Simulation summary

Compound, Symmetry, System, Method, Result, lab value
ZrCuSiAs-type LaMnAsO, P4/nmm, -, DFT (r2SCAN), bulk modulus B 73 GPa, -
B2 ScAu, -, -, r²SCAN+rVV10, volume per atom 19 Å3/atom, volume 19.14 Å³/atom (diffraction)
(201)-oriented Y3Ti2N4 surface, "C2/m, monoclinic", -, DFT (r2SCAN), work function 2.7 eV, -
CsAu3Se2, "P-3m1, trigonal", -, rev-vdW-DF2, mass density 8.10 g/cc; formation energy with respect to competing phases -18 meV/atom, -
PdSe2, C2/c, -, hybrid DFT (HSE06), calculated smallest direct gap 0.75 eV, -
MgMo2O7, "Pa-3, cubic", -, r²SCAN+U, volume per atom 18 Å3/atom, MgMo2O7 (P21/c): volume 15.68 Å³/atom (diffraction)
Hf2Sn, Pnma, -, r²SCAN+rVV10, bulk modulus B 124 GPa, -
MgZn4Te5, "I-4m2, tetragonal", -, r²SCAN+rVV10, enthalpy of formation -0.6 eV/atom, -
YMg2Pt, "Cmcm, orthorhombic", -, DFT (r2SCAN), magnetic moment per atom 0.0 μ_B/atom, -
thortveitite-type In2Ge2O7, "C2/m, monoclinic", -, hybrid DFT (HSE06), p-type Fermi surface complexity factor calculated with the HSE06 hybrid functional 2.9; HSE06 hole effective mass along the lightest direction 1.81 m_e; m_h* in the heaviest direction (HSE06) 3.85 m_e; min[E_VB1(k) − E_VB2(k)] for the top two valence bands near the VBM (HSE06) 0.04 eV; assured HSE06 complexity factor for holes 1.4; assured hole DOS mass m_dh calculated with the HSE06 hybrid functional 3.45 m_e, -
NaPrPb, P63/mmc, (0001) surface, DFT (r2SCAN), surface energy per unit area 0.6 J/m2, -
protoenstatite (MgSiO3), -, -, r²SCAN0, static relative permittivity 6, "MgSiO3 (enstatite, Pbca): static permittivity 8.23"